Compound	Space group	System	observed	Method	Remark	Highest optical phonon frequency at Γ [cm⁻¹]
T′-La2CuO4	I4/mmm	+1% biaxial strain in the (110) plane	unstrained La2CuO4 (Cmce): highest zone-centre phonon = 684 cm⁻¹ (10 K, infrared reflectance with Kramers-Kronig analysis)	r2SCAN	without LO-TO splitting	486
delafossite CuInO2	R-3m	+0.75% uniaxial strain along [11-20]	unstrained CuInO2 (3-layer polytype, R-3m): highest zone-centre phonon = 678 cm⁻¹ (powder, Raman)	HSE06	without LO-TO splitting	674
AlAs₃Ga₃P	Amm2	-	-	LDA	without LO-TO splitting	383
AgLiO₂	C2/c	-	-	r2SCAN	without LO-TO splitting	587
CoCu₃	R3̄m	-	-	r2SCAN	without LO-TO splitting	269
Rb₂S₄SnSr	I4̄2m	-	-	r2SCAN+D3(BJ)	without LO-TO splitting	331
hexagonal CoGeMn	P6₃/mmc	ε_[112̄0] = -3%, uniaxial	-	PBEsol	without LO-TO splitting	320
GaTaTiW	F4̄3m	-	-	HSE06	without LO-TO splitting	250
CSi₃	P3̄m1	-	-	GFN1-xTB (tight binding)	without LO-TO splitting	661
zirconium germanate	I4₁/a	under biaxial strain of -1.5% in the (001) plane	unstrained ZrGeO4 (I41/a): highest zone-centre phonon = 802 cm⁻¹ (powder, Raman spectroscopy)	rigid-ion Morse (force field)	without LO-TO splitting	940
RbLiZrF6	P312	-	-	PET-MAD-S 1.6 (machine-learned potential)	without LO-TO splitting	569
Al₂PtRh	Cmmm	-	-	PBEsol	without LO-TO splitting	340
NaLiCdO2	P3m1	-3% biaxial strain in the (11-20) plane	-	r2SCAN	without LO-TO splitting	516
white tin (tin)	-	under biaxial strain of +1.6% in the (100) plane	unstrained Sn (beta-Sn, body-centred tetragonal, I41/amd): highest zone-centre phonon = 125.1 cm⁻¹ (300 K, Raman scattering)	r2SCAN	without LO-TO splitting	126
h-boron nitride	-	ε_[11̄00] = -1.5%, uniaxial	unstrained BN (hexagonal, P63/mmc): highest zone-centre phonon = 1370 cm⁻¹ (Lorentz oscillator parameters from literature infrared data)	r2SCAN+rVV10	without LO-TO splitting	1415
strontium aluminum niobate	I4/m	-	-	MACE-MPA-0 (machine-learned potential)	without LO-TO splitting	792
Ge₂PbSi₅	Cm	in the unit cell of Sn₂PbSi₅	-	r2SCAN	without LO-TO splitting	432
Ag₂GeMgSe₂Te₂	C2	in the unit cell of Ag₂CdGeSe₂Te₂	-	r2SCAN	without LO-TO splitting	267
4H-silicon carbide	-	at 7.5 GPa	SiC (3C (zinc blende), F-43m) at ambient pressure: highest zone-centre phonon = 797.5 cm⁻¹ (292 K, FTIR reflectance)	r2SCAN	without LO-TO splitting	959
BaNb₂O₈Ti	P3̄m1	-	-	PBEsol	without LO-TO splitting	946
NbS2	R-3m	-	NbS2 (3-layer polytype, R3m): highest zone-centre phonon = 450 cm⁻¹ (Raman spectroscopy)	r2SCAN+rVV10	without LO-TO splitting	400
Ga₇InS₂Se₆	P3m1	-	-	PET-OMAD-S+D3(BJ) (machine-learned potential)	without LO-TO splitting	327
La₂O₆SnSr	R3̄	-	-	LDA	without LO-TO splitting	626
N₂O₂Pt	R3̄m	at 3 GPa	-	rVV10	without LO-TO splitting	2323
CsYO2	R-3m	-	-	PET-MAD-S 1.6 (machine-learned potential)	without LO-TO splitting	452
CuPd₂Sc	I4/mmm	-	-	HSE06	without LO-TO splitting	222
NaO₉Rb₂Ta₃	P3̄m1	-	-	MACE-MPA-0+D3(BJ) (machine-learned potential)	without LO-TO splitting	892
indium(I) selenide	Cmcm	in the unit cell of In₂Te	-	r2SCAN	without LO-TO splitting	98
RuZr₄	I4/m	-	-	r2SCAN	without LO-TO splitting	208
Au₂InPt	P4/mmm	-	-	PBEsol	without LO-TO splitting	159
ZnZr₂	I4/mmm	-	-	r2SCAN	without LO-TO splitting	203
Hg4CdSe2Te3	Imm2	-0.5% biaxial strain in the (010) plane	-	Stillinger-Weber (force field)	without LO-TO splitting	230